Computed values

compound	symmetry	system	functional	remark	result	experimental value
Ru$_{2}$CuAl$_{6}$	C2/m	+1.2% [100] uniaxial strain	DFT (PBEsol)	-	volume 13.9 Å^3/atom	-
orthorhombic CuTaTe5	Cmcm	-	r²SCAN+rVV10	-	ΔH$_{f}$ -0.22 eV atom⁻¹	-
Ta$_{3}$MoW$_{2}$C$_{3}$	P3m1	-	MACE-MPA-0 (machine-learned potential)	-	C44 97.35 GPa; polycrystalline Poisson's ratio ν (Hill average) 0.325; polycrystalline P-wave velocity 5.661 km/s; polycrystalline transverse sound velocity 2.883 km/s; Θ$_{D}$ (elastic) 407.3 K	-
Co$_{4}$CuSe$_{8}$	F$\bar{4}$3m	-	PET-OMat-S (machine-learned potential)	-	polycrystalline P-wave velocity 3.540 km/s; polycrystalline transverse sound velocity 1.643 km/s; Θ$_{D}$ (elastic) 206.6 K	-
W4NbMo5	P4/mmm	-	PET-OMat-S (machine-learned potential)	-	volume 16.2 Å^3/atom	-
Mg$_{5}$Pd$_{4}$Ni	P4/mmm	-	TPSS	doubtful	density of states N(E) averaged over approximately E$_{F}$ ± 0.2 eV 0.330 states/eV per atom	-
half-Heusler ScNiSb	-	-	BLYP	-	volume 19.9 Å^3/atom	-
Fe$_{2}$CoMn$_{3}$	P2/m	lattice fixed to that of Fe$_{2}$CoPt$_{3}$	r2SCAN meta-GGA	-	net spin moment 3.17 μB/atom	-
Ba2ZnBi2	Ibam	-	SevenNet-l3i5 (machine-learned potential)	-	ΔH$_{f}$ -0.76 eV atom⁻¹	-
Ir$_{7}$Cd	Fm$\bar{3}$m	lattice fixed to that of Ir$_{7}$Ga	r2SCAN meta-GGA	-	isotropic shear modulus μ (Hill approximation) 199.3 GPa; VRH Young's modulus 509.7 GPa; C11 569.5 GPa; C12 291.0 GPa; C44 253.4 GPa; polycrystalline Poisson's ratio ν (Hill average) 0.279	-
CoIn$_{4}$	Im$\bar{3}$m	-	PET-OMat-S (machine-learned potential)	without LO-TO splitting	top zone-centre optical mode 209 cm-1	-
SnC$_{2}$N$_{4}$	Pn$\bar{3}$m	-	MACE-MPA-0 (machine-learned potential)	-	lowest zone-centre optic mode frequency (negative when imaginary) -112.8 cm-1	-
post-perovskite MgGeO3	Cmcm	+1% biaxial strain in the (001) plane	DFT (PBEsol)	-	volume 9.4 Å^3/atom	unstrained MgGeO3 (C2/c): volume 10.88 Å³/atom (293 K, diffraction)
SrCaNb$_{2}$O$_{6}$	Pmn2$_{1}$	-	HSE06 hybrid DFT	-	density of states N(E) averaged over approximately E$_{F}$ ± 0.4 eV 0.230 states/eV per atom	-
Hf$_{3}$Pd$_{2}$In$_{3}$	P$\bar{6}$2m	-	TM	-	density of states N(E) averaged over approximately E$_{F}$ ± 0.2 eV 0.672 states/eV per atom	-
MnC18N5H16O4	P-1, #2	+4.5% uniaxial strain along [001], other dimensions held	HSE06 hybrid DFT	-	maximum spin magnetic moment on a single atom 3.435 μB	-
SiGe5O12	Cm	at 4.5 GPa	rigid-ion Morse (force field)	-	volume 13.2 Å^3/atom	-
CsCl-type ruthenium monosilicide	Pm$\bar{3}$m	-	DFT (PBEsol)	-	density of states N(E) averaged over approximately E$_{F}$ ± 0.2 eV 0.123 states/eV per atom; isotropic shear modulus μ (Hill approximation) 117.7 GPa; VRH Young's modulus 309.3 GPa; structural energy difference relative to the P4/nmm form -188.2 meV per atom; polycrystalline Poisson's ratio ν (Hill average) 0.313; polycrystalline P-wave velocity 7.074 km/s	-
MoPt2Cu	I4/mmm	-	MACE-MPA-0 (machine-learned potential)	-	isotropic shear modulus μ (Hill approximation) 103.2 GPa; VRH Young's modulus 273.7 GPa; C11 353.7 GPa; C12 217.1 GPa; C13 205.1 GPa; C33 403.7 GPa	-
Ru$_{3}$Co$_{5}$	Pmm2	-	MACE-MPA-0 (machine-learned potential)	-	volume 11.9 Å^3/atom	-
PtAu$_{8}$	I4/mmm	-	r2SCAN meta-GGA	-	C33 180.2 GPa; C44 37.53 GPa; polycrystalline Poisson's ratio ν (Hill average) 0.433; polycrystalline P-wave velocity 3.221 km/s; polycrystalline transverse sound velocity 1.110 km/s; Θ$_{D}$ (elastic) 145.5 K	-
TiRuNi2Si5	P3m1	-	PET-OMat-S (machine-learned potential)	-	isotropic shear modulus μ (Hill approximation) 55.77 GPa; VRH Young's modulus 149.2 GPa; C11 217.8 GPa; C12 116.5 GPa; C13 116.5 GPa; C33 242.5 GPa	-
Al$_{7}$As$_{4}$Sb$_{3}$	R3	+2.4% axial strain along [0001] at fixed cross-section	DFT (PBEsol)	-	computed band gap 1.14 eV	Al7As4Sb3 (alloy, F-43m): band gap 1.64 eV (film, photocurrent spectrum)
Cu$_{6}$Pb	R$\bar{3}$m	-	r2SCAN meta-GGA	-	volume 13.9 Å^3/atom	-
Hf4AuCdC2	P-6m2	-	r2SCAN meta-GGA	-	ΔH$_{f}$ -0.76 eV atom⁻¹	-
YAl$_{5}$B$_{2}$N$_{8}$	P3m1	-	PET-OMat-S (machine-learned potential)	-	lowest zone-centre optic mode frequency (negative when imaginary) -63.07 cm-1	-
Ta$_{2}$HfVC$_{3}$	Cm	-	DFT (PBEsol)	-	ΔH$_{f}$ -0.71 eV atom⁻¹	-
Pb2NbIrO6	P4/mmm	P4/mmm order with 67% unlike pairs	DFT (PBEsol)	-	density of states N(E) averaged over approximately E$_{F}$ ± 0.4 eV 0.175 states/eV per atom; relative energy vs. Fm$\bar{3}$m ordering 38.47 meV per atom	-
B20 cobalt monogermanide	P2$_{1}$3	under biaxial strain of -3.6% in the (001) plane, other dimensions fixed	DFT (PBEsol)	-	computed band gap 0.00 eV	unstrained CoGe (P213): band gap 0 eV (metallic, no gap)
Ca2Ir2In	Immm	-	DFT (PBEsol)	-	density of states N(E) averaged over approximately E$_{F}$ ± 0.2 eV 0.475 states/eV per atom	-
Sn$_{2}$CdHgSe$_{4}$	P2/m	-	DFT (PBEsol)	-	ΔH$_{f}$ -0.33 eV atom⁻¹	-
Sr$_{2}$LuInTe$_{4}$	Imma	C2/m-ordered, unlike-pair fraction 46%	r2SCAN meta-GGA	-	crystal density 5.791 g/cm³; average nearest-neighbor distance ⟨d$_{NN}$⟩ 3.175 Å; a-axis lattice constant 9.229 Å; lattice constant b 9.316 Å; lattice constant c 13.01 Å	-